CHGNet 0.3.0 (machine-learned potential) run on LaCuSTe (space group P2₁/c, no. 14) finished: volume = 24 Å^3/atom; vs lab value: volume = 23.46 Å³/atom (153 K, diffraction)
PET-OMAD-S (machine-learned potential) run on Sn2PbSi (space group P3m1) finished: volume = 32 Å^3/atom